DFT results

Within r2SCAN, Tm$_{6}$Cu$_{16}$Al$_{7}$ [Fm$\bar{3}$m, #225] is found to have a volume of 15.4 Å³/atom.

Within r2SCAN, C$_{11}$H$_{9}$O$_{10}$ [R3, #146] is found to have a volume of 12.0 Å³/atom.

Within r2SCAN+rVV10, SrThSb [P4/nmm] is found to have a volume of 34.2 Å³/atom.

lithium magnesium nitride (LiMgN) [Fddd, #70] was studied in r2SCAN+rVV10, where its volume equals 10.5 Å³/atom.

LaTeCl [Pmmn] was studied in r2SCAN+rVV10, where its volume equals 37.2 Å³/atom.

Within r2SCAN, ScNiGa$_{2}$ [Cmcm, #63] is found to have a volume of 15.3 Å³/atom. In the lab, ScNiGa2 (Cmcm) shows a volume of 15.59 Å³/atom (diffraction).

Zn$_{2}$GaSe$_{3}$Br [Pm, #6] was studied in r2SCAN+rVV10, where its volume equals 24.4 Å³/atom.

Within r2SCAN, Rh$_{3}$Ga$_{3}$Ge$_{4}$ [I$\bar{4}$2m, #121] is found to have a volume of 16.3 Å³/atom.

spinel CdSc$_{2}$Se$_{4}$ was studied in r2SCAN+rVV10, where its volume equals 25.3 Å³/atom.

Within r2SCAN, benitoite-type BaTiSi$_{3}$O$_{9}$ is found to have a volume of 13.4 Å³/atom. Experiment gives BaTiSi3O9 (P-6c2) a volume of 13.31 Å³/atom (diffraction).

Within r2SCAN, Rb$_{2}$B$_{4}$N$_{4}$S [P6$_{3}$/mmc, #194] is found to have a volume of 18.8 Å³/atom.

NaAs$_{4}$O$_{6}$I [P6/mmm, #191] was studied in optB86b-vdW, where its volume equals 18.0 Å³/atom.